Calculated properties

MACE-MPA-0 (machine-learned potential) run on rock salt thallous bromide (Fm-3m) finished: volume = 38.8 Å³/atom; vs lab value: TlBr (Pm-3m): volume = 31.52 Å³/atom (diffraction)
GGA-PBE run on CdHg2Te3 (C2), Mg substituting for Hg, 1 in 8 finished: substitution energy = -1.17 eV
r2SCAN meta-GGA run on MoPO5 (P4/n) finished: volume = 11.6 Å³/atom; vs lab value: MoPO5 (Cc): volume = 12.23 Å³/atom (300 K, diffraction)
HSE06@PBE run on zirconium(IV) sulfide (ZrS2) (P2_1/c), (001) facet, 9.3 Å film finished: electron affinity = 3.80 eV
MACE-MPA-0 (machine-learned potential) run on IrCoGeSi (P2_1), (001) facet, 9.5 Å film finished: surface energy = 1.83 J/m2
HSE06 hybrid DFT run on Mo4STe7 (P3m1), neutral copper at an interstitial site (Cu_i), 36-atom cell (remark: doubtful) finished: net spin moment of the cell = 0.500 μB, largest spin moment on one atom = 0.221 μB
GGA-PBE run on NiCuAl2 (P4/mmm) finished: lattice constant a = 2.910 Å, lattice constant c = 5.979 Å, density = 5.779 g/cm³, mean distance to the nearest neighbour = 2.523 Å, shortest distance between two atoms = 2.503 Å
GGA-PBE run on LaCu2Ni3 (P6/mmm) finished: density of states within about 0.4 eV of the Fermi level = 0.644 states/eV per atom
GGA-PBE run on TaNbN2 (Imm2), (100) facet, 8.7 Å film finished: work function = 4.75 eV
r2SCAN meta-GGA run on In6PAs5 (Pm) (remark: doubtful: the gap is so narrow that the bands may be inverted) finished: hole mass (harmonic mean over directions) = 0.045 m_e
LAK run on NbNO (I4_1md), (110) facet, 9.7 Å film finished: computed band gap = 2.08 eV; vs lab value: NbNO (P21/c): band gap = 2.1 eV (film)
non-SCC DFTB+LJ (tight binding) run on boron nitride (BN) (P-6m2), ultrathin sheet, 2 layers finished: computed band gap = 3.95 eV; vs lab value: BN (P-6m2): optical gap = 5.83 eV (film, 1 layer, UV-vis absorption)
PBE0@PBE run on pyrite-type zinc diselenide, (110) facet, 6.6 Å film finished: computed smallest direct gap = 2.410 eV
DFT-LDA run on TiSTe (P3m1), neutral tellurium-on-titanium antisite (Te_Ti), 27-atom cell, from the pure elements (remark: doubtful: it includes the strain energy of another functional's geometry) finished: defect formation energy = 4.54 eV
GGA-PBEsol run on HfTiSi2 (P21/m), (010) surface, 7.4 Å film finished: work function = 3.82 eV
GGA-PBEsol run on N-phase sodium niobium oxide, (11-20) facet, 5.5 Å film finished: ionization energy = 5.82 eV